YCuMnGe₂ (I-4m2, #119), -0.75% axial strain in the [110] direction / hybrid DFT (HSE06) / calculated band gap 0.0 eV
LuScO₄ (Cm, #8) / hybrid DFT (HSE06) / calculated band gap 5.5 eV
Ta2Nb2CN (Pm), on the lattice of Ta2V2CN / hybrid DFT (HSE06) / calculated band gap 0.0 eV
hexagonal GaP / SCAN0 / calculated band gap 3.0 eV [experiment: GaP (P63mc): band gap = 2.19 eV (nanostructure, film, 10 K, photoluminescence excitation)]
AlSiTe₃ (P-31m, #162), using the InSiTe₃ cell parameters / hybrid DFT (HSE06) / calculated band gap 1.6 eV
ordered CdI₀.₅Cl₁.₅ (Cm, #8) / vdW-DF3-opt1 / calculated band gap 2.1 eV
Rb₃AlGa₂O₆ (C2/m, #12) / CAM-B3LYP / calculated band gap 8.2 eV
AuCu3-type YTl3 (Pm-3m) / DFT-LDA / calculated band gap 0.0 eV [experiment: band gap = 0 eV (L1_2, a metal, no gap)]
CdGaSbTe (R3m), +1.5% biaxial strain in the (0001) plane / DFT-LDA / calculated band gap 0.0 eV
Cs₂PdSe₂ (Immm, #71) / DFT (PBEsol) / calculated band gap 0.8 eV
AgSnGaF₆ (P312, #149), -1% (11-20) biaxial strain / HSE03 / calculated band gap 3.9 eV
δ-HfN / HISS+SOC / calculated band gap 0.0 eV [experiment: band gap = 0 eV (a metal, no gap)]